With a Pourbaix diagram (r2SCAN+U, with tabulated energies of ions and oxides), we obtain for CoCsO2 in Cmce, #64 (pH: 14) a ΔG_pbx (pH 14, 1.6 V) of 0.33 eV atom⁻¹, a mole fraction of constituent elements other than O and H leached or evolved as gas at 1.6 V, pH 14 of 50 % and a V(O-containing solid products)/V(parent) at pH 14, E = 1.6 V of 0.4.
Calculations on Al2Co2Cs4O9 in P-3, #147 with r2SCAN+U yield a highest magnetic moment on any atom of 2.97 μB, a μ_0M of 0.00 T and an energy by which FM order is favored over the best competing order of -8 meV per magnetic atom.
Calculations on Nb2WB6 in P6/mmm with r2SCAN yield a density ρ of 8.86 g/cm^3, a cohesive energy (E_coh) of 6.97 eV atom⁻¹ and a DOS(E_F) of 0.33 per eV per atom.
With r2SCAN, we obtain for SrCaF4 in R-3m a volume per atom of 15 Å³ per atom.